Computed values

Compound & Space group & System & measured & Method & Remark & Result \\
\hline
Ta$_{2}$PdS$_{4}$Se$_{2}$ & C2/m & - & - & rVV10 & - & atomic volume 21.0 A^3/atom \\
ZnHg$_{3}$STe$_{3}$ & R3m & biaxially strained by -1.2% in the (11$\bar{2}$0) plane & - & r²SCAN & - & computed direct band gap 0.308 eV \\
Mg4Mn4Si3Ge & I4mm & +1.5% uniaxial strain along [110], other dimensions held & - & rev-vdW-DF2 & not the ground state & computed band-gap energy 0.00 eV \\
IrSi & P4/nmm & - & IrSi (Pnma): volume = 13.99 Å³/atom (diffraction) & r²SCAN & - & atomic volume 13.8 A^3/atom \\
wurtzite MgTe & P6$_{3}$mc & - & band gap = 3.49 eV (β, wurtzite, direct) & TASK & - & computed band-gap energy 4.88 eV \\
α-Ti & P6$_{3}$/mmc & +0.5% strain applied along the [11$\bar{2}$0] axis & unstrained Ti (P63/mmc): volume = 17.64 Å³/atom (diffraction) & HSE06 & - & atomic volume 17.2 A^3/atom \\
TiGeO$_{4}$ & C2/m & - & - & HSE06 & - & computed band-gap energy 4.54 eV \\
VNb6In & Pm-3 & - & - & r²SCAN & - & ρ(300 K) 73.0 μΩ·cm \\
Zr$_{3}$Y & P6$_{3}$/mmc & - & - & r²SCAN & - & ρ(300 K) 49.7 μΩ·cm \\
InAg$_{2}$Ca & Fm$\bar{3}$m & - & - & PET-MAD-S 1.6 (machine-learned potential) & without LO-TO splitting & maximum zone-center phonon frequency (no LO-TO splitting) 198 cm-1 \\
Ga$_{3}$Ir$_{3}$TiHf$_{2}$Mg$_{3}$ & Imm2 & - & - & rev-vdW-DF2 & doubtful & m$_{h}$* (harmonic average over directions) 0.552 m₀ \\
AgAlSnS4 & I-4 & -0.8% biaxial strain in the (001) plane & - & r²SCAN & - & length of lattice vector a 5.741 Å; lattice constant c 10.21 Å; ρ 3.768 g/cm³; average nearest-neighbor distance 2.324 Å; shortest Sn–neighbor distance in the first coordination shell 2.414 Å; longest Sn–neighbour distance in the first coordination sphere 2.414 Å \\
AgScGeO4 & I-4 & - & - & r²SCAN & without LO-TO splitting & maximum zone-center phonon frequency (no LO-TO splitting) 823 cm-1 \\
Ru$_{2}$LaGeP & I4mm & - & - & HSE06 & - & density of states within about 0.2 eV of the Fermi energy 0.332 states/eV per atom; modulus of rigidity (Hill average) 92.96 GPa; Young's modulus E in the Hill approximation 226.9 GPa; second-order elastic constant C$_{11}$ 302.1 GPa; second-order elastic constant C$_{12}$ 106.2 GPa; second-order elastic constant C$_{13}$ 78.07 GPa \\
AuK$_{5}$I$_{4}$ & C2/m & - & - & r²SCAN & - & orientationally averaged electronic relative permittivity ε$_{r}$,∞ 2.909; zero-frequency electronic refractive index (directional average) 1.706 \\
CuBa$_{2}$O$_{3}$ & Immm & - & - & r²SCAN & without LO-TO splitting & maximum zone-center phonon frequency (no LO-TO splitting) 465 cm-1 \\